Calculated properties

PET-MAD-S 1.6 (machine-learned potential) predicts that hexagonal RbC$_{8}$ in P6/mmm, no. 191 has a VRH shear modulus G of 48.43 GPa, a Hill-averaged Young's modulus of 122.1 GPa, a C$_{11}$ of 451.9 GPa, a C$_{12}$ of 95.14 GPa, a C$_{13}$ of -4.18 GPa and a C$_{33}$ of 54.18 GPa.
PBE predicts that tetragonal Zn$_{5}$S$_{2}$Se$_{2}$Te in I$\bar{4}$m2, no. 119 has a VRH shear modulus G of 27.70 GPa, a Hill-averaged Young's modulus of 71.72 GPa, a C$_{11}$ of 103.4 GPa, a C$_{12}$ of 26.28 GPa and a C$_{13}$ of 46.32 GPa.
MACE-MPA-0 (machine-learned potential) gives orthorhombic TaNb$_{5}$N$_{6}$ in Pmm2, no. 25 a VRH shear modulus G of 175.6 GPa and a Hill-averaged Young's modulus of 460.6 GPa.
SevenNet-l3i5 (machine-learned potential) predicts that orthorhombic GaAlAsP in I2$_{1}$2$_{1}$2$_{1}$, no. 24 has a VRH shear modulus G of 34.97 GPa, a Hill-averaged Young's modulus of 90.42 GPa, an enthalpy of mixing ΔH$_{mix}$ from the P$\bar{4}$m2 end members GaAlAs$_{2}$ and GaAlP$_{2}$ of -2.718 meV per atom, a ν$_{VRH}$ of 0.293, an empirical Vickers hardness estimate of 5.281 GPa and a longitudinal sound velocity v$_{l}$ (polycrystalline) of 5.601 km s⁻¹.
PBE+D3(BJ) gives brucite H$_{2}$MgO$_{2}$ a VRH shear modulus G of 42.08 GPa, a Hill-averaged Young's modulus of 100.8 GPa, a C$_{11}$ of 163.8 GPa, a C$_{12}$ of 46.05 GPa, a C$_{13}$ of 13.93 GPa and a C$_{33}$ of 74.66 GPa. In the lab, it shows a shear modulus of 33.4 GPa (Brillouin elastic constants), a C11 of 156.7 GPa (brucite, trigonal, single crystal, 300 K, Brillouin scattering), a C12 of 44.4 GPa (brucite (CdI2-type, trigonal), single crystal, 300 K, Brillouin spectroscopy), a C13 of 12 GPa (brucite, trigonal, single crystal, 300 K, Brillouin scattering) and a C33 of 46.3 GPa (brucite, trigonal, single crystal, 300 K, Brillouin scattering).
PBE+D3 gives zinc-blende CdTe in F-43m a VRH shear modulus G of 12.67 GPa, a Hill-averaged Young's modulus of 34.36 GPa, a C$_{11}$ of 49.56 GPa, a C$_{12}$ of 34.99 GPa, a C$_{44}$ of 18.35 GPa and a ν$_{VRH}$ of 0.356. In experiments on it, the shear modulus is 14 GPa (polycrystal, 298 K), the Young's modulus is 38.4 GPa, the C11 is 53.5 GPa (cubic), the C12 is 37.4 GPa (293 K), the C44 is 19.6 GPa (zincblende, 77 K) and the Poisson's ratio is 0.41 (zincblende).
MACE-MPA-0 (machine-learned potential) gives monoclinic CdMg$_{2}$ZnO$_{4}$ in Pm, no. 6 a VRH shear modulus G of 32.63 GPa, a Hill-averaged Young's modulus of 88.41 GPa, a highest Γ-point phonon frequency of the simulation cell of 547.8 cm-1, an enthalpy of mixing ΔH$_{mix}$ from the Pm end members CdZn$_{3}$O$_{4}$ and CdMg$_{3}$O$_{4}$ of -3.933 meV per atom, a ν$_{VRH}$ of 0.354 and a longitudinal sound velocity v$_{l}$ (polycrystalline) of 5.656 km s⁻¹.
MACE-MPA-0 (machine-learned potential) predicts that Mg4S3Te in Amm2 has a VRH shear modulus G of 14.29 GPa, a Hill-averaged Young's modulus of 38.97 GPa, a highest Γ-point phonon frequency of the simulation cell of 328.0 cm-1, a ν$_{VRH}$ of 0.364, a longitudinal sound velocity v$_{l}$ (polycrystalline) of 5.094 km s⁻¹ and a v$_{t}$ (polycrystal) of 2.357 km s⁻¹.
PET-OMat-S+D3(BJ) (machine-learned potential) gives monoclinic Sc$_{9}$Al$_{2}$InN$_{12}$ in C2/m, no. 12 a VRH shear modulus G of 148.3 GPa, a Hill-averaged Young's modulus of 358.9 GPa, a highest Γ-point phonon frequency of the simulation cell of 696.1 cm-1 and an enthalpy of mixing ΔH$_{mix}$ from the R$\bar{3}$m end members Sc$_{3}$InN$_{4}$ and Sc$_{3}$AlN$_{4}$ of 10.82 meV per atom.
PET-MAD-S 1.6 (machine-learned potential) gives orthorhombic Ta$_{2}$NbGe$_{6}$ in C222, no. 21 a VRH shear modulus G of 115.6 GPa and a Hill-averaged Young's modulus of 271.9 GPa.
PBEsol gives HfZrO4 in I-4m2 a VRH shear modulus G of 42.34 GPa, a Hill-averaged Young's modulus of 118.1 GPa, a C$_{11}$ of 346.6 GPa, a C$_{12}$ of 107.0 GPa, a C$_{13}$ of 144.0 GPa and a C$_{33}$ of 222.9 GPa.
GFN1-xTB (tight binding) gives Al6GaBAs8 in P3m1 a VRH shear modulus G of 28.01 GPa, a Hill-averaged Young's modulus of 74.52 GPa, a C$_{11}$ of 111.7 GPa, a C$_{12}$ of 62.03 GPa, a C$_{13}$ of 39.98 GPa and a C$_{33}$ of 151.4 GPa.
PET-MAD-S 1.6 (machine-learned potential) predicts that AlGa3P4 in P-43m has a VRH shear modulus G of 48.82 GPa, a Hill-averaged Young's modulus of 121.4 GPa, a highest Γ-point phonon frequency of the simulation cell of 423.5 cm-1, an enthalpy of mixing ΔH$_{mix}$ from the F$\bar{4}$3m end members GaP and AlP of 1.391 meV per atom, a ν$_{VRH}$ of 0.243 and an empirical Vickers hardness estimate of 7.371 GPa.
PET-MAD-S 1.6 (machine-learned potential) gives orthorhombic TaNbCN in Pmm2, no. 25 a VRH shear modulus G of 161.2 GPa, a Hill-averaged Young's modulus of 400.2 GPa and a ν$_{VRH}$ of 0.241.
PET-OMat-S+D3(BJ) (machine-learned potential) gives rhombohedral Bi$_{3}$SbI$_{12}$ in R3, no. 146 a VRH shear modulus G of 6.89 GPa, a Hill-averaged Young's modulus of 17.07 GPa, a highest Γ-point phonon frequency of the simulation cell of 160.1 cm-1 and an enthalpy of mixing ΔH$_{mix}$ from the R$\bar{3}$ end members BiI$_{3}$ and SbI$_{3}$ of 0.465 meV per atom.
MEAM (force field) predicts that trigonal MnFe$_{2}$ in P$\bar{3}$m1, no. 164 has a VRH shear modulus G of 78.56 GPa, a Hill-averaged Young's modulus of 201.5 GPa, a C$_{11}$ of 273.5 GPa, a C$_{12}$ of 96.53 GPa, a C$_{13}$ of 84.85 GPa and a C$_{33}$ of 313.1 GPa.